DFT results

r2SCAN meta-GGA predicts that CsK2Au3Bi2 (space group R-3m) has a Γ-point frequency of the computational cell's topmost phonon branch of 158.3 cm-1. PET-OMAD-S (machine-learned potential) predicts that CsBaBi (space group P4/nmm) has a Γ-point frequency of the computational cell's topmost phonon branch of 105.1 cm-1. DFT (PBEsol) predicts that PdAs$_{2}$ (space group Pa$\bar{3}$) has a Γ-point frequency of the computational cell's topmost phonon branch of 259.0 cm-1, an isotropic Poisson ratio (VRH) of 0.306, a speed of sound (longitudinal, polycrystalline) of 5.106 km s⁻¹, a transverse wave speed c$_{T}$ in a polycrystalline solid of 2.699 km s⁻¹ and a Debye characteristic temperature from elastic data of 343.6 K. PET-MAD-S 1.6 (machine-learned potential) gives KLi$_{5}$F$_{6}$ (space group C2/m) a Γ-point frequency of the computational cell's topmost phonon branch of 594.3 cm-1. HSE06 hybrid DFT gives Pb6SeSTe4 (space group C2/m, no. 12) a Γ-point frequency of the computational cell's topmost phonon branch of 165.0 cm-1 and an energy relative to the composition-weighted average of Pb$_{3}$SeTe$_{2}$ and Pb$_{3}$STe$_{2}$ in their P$\bar{3}$m1 forms of 0.956 meV per atom. HSE06 hybrid DFT gives Cs2SrMnI2Br4 (space group I4/mmm) a Γ-point frequency of the computational cell's topmost phonon branch of 158.3 cm-1 and a largest on-site spin moment of 4.664 μ_B. MACE-MPA-0 (machine-learned potential) gives Ca$_{2}$AgAu$_{3}$In$_{2}$ (space group P$\bar{4}$m2) a Γ-point frequency of the computational cell's topmost phonon branch of 181.0 cm-1 and an energy relative to the composition-weighted average of CaAg$_{2}$In and CaAu$_{2}$In in their Fm$\bar{3}$m forms of -4.978 meV per atom. PBEsol+D3(BJ)-ATM+SOC gives Al2Ga2P2AsSb (space group Pmm2) a Γ-point frequency of the computational cell's topmost phonon branch of 426.4 cm-1 and an energy relative to the composition-weighted average of Ga$_{4}$P$_{2}$AsSb and Al$_{4}$P$_{2}$AsSb in their Pmm2 forms of 4.122 meV per atom. DFT (PBEsol) gives Cu$_{3}$TaSe$_{2}$STe (space group Cm) a Γ-point frequency of the computational cell's topmost phonon branch of 399.5 cm-1 and an energy relative to the composition-weighted average of Cu$_{3}$TaS$_{3}$Te and Cu$_{3}$TaSe$_{3}$Te in their R3m forms of -0.914 meV per atom. HSE06 hybrid DFT predicts that ordered Cd$_{0.2}$Mg$_{0.8}$S$_{0.2}$Te$_{0.8}$ (space group Imm2) has a Γ-point frequency of the computational cell's topmost phonon branch of 338.2 cm-1. SevenNet-l3i5 (machine-learned potential) predicts that FeGaGe (space group P4/nmm) has a Γ-point frequency of the computational cell's topmost phonon branch of 234.0 cm-1. DFT (PBEsol) predicts that B$_{4}$Sb$_{3}$As (space group P$\bar{4}$3m) has a Γ-point frequency of the computational cell's topmost phonon branch of 659.6 cm-1 and an energy relative to the composition-weighted average of BAs and BSb in their F$\bar{4}$3m forms of 42.37 meV per atom. r2SCAN meta-GGA predicts that ordered Ta$_{0.25}$Nb$_{0.75}$CoSi (space group P$\bar{4}$3m) has a Γ-point frequency of the computational cell's topmost phonon branch of 384.7 cm-1 and an energy relative to the composition-weighted average of NbCoSi and TaCoSi in their F$\bar{4}$3m forms of -0.157 meV per atom. r2SCAN meta-GGA gives NbNiGa (space group F$\bar{4}$3m) a Γ-point frequency of the computational cell's topmost phonon branch of 272.5 cm-1. SevenNet-l3i5 (machine-learned potential) gives EuPdZnAl$_{2}$ (space group Fmm2) a Γ-point frequency of the computational cell's topmost phonon branch of 280.6 cm-1. DFT (PBEsol) gives Zn3CdHg2Se4Te2 (space group Cm) a Γ-point frequency of the computational cell's topmost phonon branch of 201.4 cm-1 and an energy relative to the composition-weighted average of Cd$_{2}$HgSe$_{2}$Te and Zn$_{2}$HgSe$_{2}$Te in their P3m1 forms of 7.407 meV per atom. MACE-MPA-0 (machine-learned potential) gives MnCoAl4 (space group P4/mmm) a Γ-point frequency of the computational cell's topmost phonon branch of 419.6 cm-1. r2SCAN meta-GGA gives LiVSeS$_{2}$ (space group Cm) a Γ-point frequency of the computational cell's topmost phonon branch of 513.5 cm-1 and an energy relative to the composition-weighted average of LiVSe$_{3}$ and LiVS$_{3}$ in their Cm forms of -8.917 meV per atom. DFT (PBEsol) gives CuAgCdSnSTe3 (space group P1) a Γ-point frequency of the computational cell's topmost phonon branch of 295.4 cm-1 and an energy relative to the composition-weighted average of Ag$_{2}$CdSnSTe$_{3}$ and Cu$_{2}$CdSnSTe$_{3}$ in their Cm forms of -2.641 meV per atom. PET-OMat-S (machine-learned potential) gives ordered In$_{0.5}$Ga$_{0.5}$P$_{0.5}$As$_{0.5}$ (space group Pmn2$_{1}$) a Γ-point frequency of the computational cell's topmost phonon branch of 335.4 cm-1. DFT (PBEsol) gives Al$_{2}$Te$_{3}$Se$_{2}$ (space group Cm) a Γ-point frequency of the computational cell's topmost phonon branch of 358.1 cm-1 and an energy relative to the composition-weighted average of Al$_{2}$Se$_{5}$ and Al$_{2}$Te$_{5}$ in their I4/m forms of 60.67 meV per atom. r2SCAN meta-GGA predicts that NaLiO2 (space group P-6m2) has a Γ-point frequency of the computational cell's topmost phonon branch of 739.0 cm-1. r2SCAN meta-GGA predicts that Cs4PI (space group C2/m) has a Γ-point frequency of the computational cell's topmost phonon branch of 176.8 cm-1. DFT (PBEsol) predicts that β-CoAl has a Γ-point frequency of the computational cell's topmost phonon branch of 400.1 cm-1, an isotropic Poisson ratio (VRH) of 0.232, a speed of sound (longitudinal, polycrystalline) of 7.569 km s⁻¹, a transverse wave speed c$_{T}$ in a polycrystalline solid of 4.471 km s⁻¹ and a Debye characteristic temperature from elastic data of 658.3 K. Experimentally, it has a Debye temperature of 630 K (calorimetric, adiabatic low-temperature calorimetry). SevenNet-0 (machine-learned potential) gives ordered BaScAgS$_{2}$Te$_{0.5}$Se$_{0.5}$ (space group Amm2) a Γ-point frequency of the computational cell's topmost phonon branch of 254.2 cm-1. SevenNet-l3i5 (machine-learned potential) gives Ti$_{2}$BC (space group Amm2) a Γ-point frequency of the computational cell's topmost phonon branch of 686.7 cm-1. DFT (PBEsol) gives Cd$_{3}$PbSn$_{2}$Se$_{4}$Te$_{2}$ (space group C2) (remark: doubtful: it relaxed to a cell whose proportions differ from the given one's by over 8%) a Γ-point frequency of the computational cell's topmost phonon branch of 146.5 cm-1 and an energy relative to the composition-weighted average of Pb$_{2}$SnSe$_{2}$Te and Cd$_{2}$SnSe$_{2}$Te in their Immm forms of 9.395 meV per atom. MACE-MPA-0 (machine-learned potential) gives BaSrPt2Ni2 (space group Imm2) a Γ-point frequency of the computational cell's topmost phonon branch of 162.4 cm-1 and an energy relative to the composition-weighted average of SrPtNi and BaPtNi in their Imma forms of 19.05 meV per atom. HSE06 hybrid DFT predicts that ordered SrAl$_{1.5}$Ga$_{2.5}$S$_{7}$ (space group P1) has a Γ-point frequency of the computational cell's topmost phonon branch of 510.6 cm-1 and an energy relative to the composition-weighted average of SrGa$_{4}$S$_{7}$ and SrAl$_{4}$S$_{7}$ in their C2/c forms of 0.510 meV per atom. HSE06+D3 gives InBr3 (space group C2/m) a Γ-point frequency of the computational cell's topmost phonon branch of 205.4 cm-1. HSE06 hybrid DFT predicts that elpasolite K$_{2}$NaInF$_{6}$ has a Γ-point frequency of the computational cell's topmost phonon branch of 527.8 cm-1. PET-OMat-S (machine-learned potential) predicts that hexagonal Pd2Ge (space group P-62m) has a Γ-point frequency of the computational cell's topmost phonon branch of 223.2 cm-1.